Calculated properties

BaNi2P4 in #71 was studied in r2SCAN, at 300 K with vibrations, where its mean atomic volume at room temperature (r²SCAN, lattice vibrations included) equals 17.75 A^3/atom. Within r2SCAN, CCr2N3Ti2 in #166 is found to have a crystallographic density D_x of 5.63 g/cm³, an atomisation energy per atom of 5.95 eV per atom and a D(E_F) of 0.177 per eV per atom. Te3O7 in P-1 was studied in HSE06, where its calculated band gap equals 2.28 eV. BPS4 in I222 was studied in r2SCAN+rVV10, where its conduction-band density of states effective mass equals 1.811 m₀, its effective electron mass m_n* in the direction of lowest mass equals 0.783 m₀, its maximum directional electron effective mass equals 2.806 m₀, its min[E_CB2(k) − E_CB1(k)] for k near the CBM equals 1.54 eV, its m*_DOS,h equals 2.937 m₀ and its hole effective mass in the lightest direction equals 0.932 m₀. CsO4RbSe in #156 was studied in r2SCAN, where its maximum phonon frequency ω_max at the Gamma point (no NAC) equals 903 1/cm, its strongest IR peak wavenumber equals 841 1/cm, its fraction of the total IR intensity in the strongest line equals 24 %, its IR intensity of the strongest mode equals 515 km/mol per formula unit and its total IR intensity per unit volume equals 14.54 km/mol per Å³. Within PBEsol, Al2BaCu2 in #139 is found to have a magnetic moment of 0.00 μB/atom. CaSnSiS4 in P21 was studied in HSE06, where its calculated E_g (direct) equals 2.47 eV. ScVO4 in P2/c was studied in r2SCAN+rVV10 (remark: without LO-TO splitting), where its highest Γ-point phonon frequency equals 868 1/cm. In the lab, ScVO4 (I41/a) shows a highest zone-centre phonon of 826.1 cm⁻¹ (powder, Raman). P2Ru2Yb in #139 was studied in PBEsol, where its resistivity of a square wire of width 8 nm at room temperature equals 17.2 μΩ·cm. Within HSE06, F4Tl2Zn in #139 (remark: without LO-TO splitting) is found to have a highest Γ-point phonon frequency of 363 1/cm. Cl6Cs2LiLu in #225 was studied in r2SCAN+rVV10, where its enthalpy of formation equals -2.52 eV per atom. LaNaO2 in #166 was studied in r2SCAN, where its volume per atom equals 16.1 A^3/atom. NbPS in #71 was studied in r2SCAN, where its magnetic moment equals 0.00 μB/atom. Li2SO4 in I4/m was studied in r2SCAN+rVV10, where its magnetic moment equals 0.00 μB/atom. InNaO6Se2 in #62 was studied in r2SCAN, where its magnetic moment equals 0.00 μB/atom. La3ZrBi2Sb3 in P63/mcm was studied in r2SCAN+rVV10, where its volume per atom equals 29.3 A^3/atom. Within r2SCAN, BaMg2Ag4Ge2 in P4/mmm is found to have a r2SCAN square-wire resistivity ρ (w = 8 nm, T = 300 K) of 29.7 μΩ·cm. Within linear response in r2SCAN, ScMoC2 in P63/mmc is found to have a λ_ep of 2.71. NaMgP in P4/nmm was studied in HSE06, where its calculated band gap equals 2.47 eV. F2MoO2 in #160 was studied in r2SCAN, where its calculated E_g (direct) equals 3.88 eV. Ag4Sb2Sr in #166 was studied in HSE06 with spin-orbit coupling, where its energy gap E_g from HSE06 with spin-orbit interaction equals 0.00 eV, its E_inv (HSE06, negative for inverted bands) equals 0.03 eV and its topological gap (HSE06) equals 0.00 eV. MgCuAu2 in Fm-3m was studied in r2SCAN, where its enthalpy of formation equals -0.34 eV per atom. GeKP in #186 was studied in HSE06, where its calculated E_g (direct) equals 1.62 eV. Within PBEsol, Reuss's bound at 300 K, Mg4Ir7As6 in Im-3m is found to have a Reuss-averaged bulk modulus at room temperature (PBEsol) of 166.5 GPa.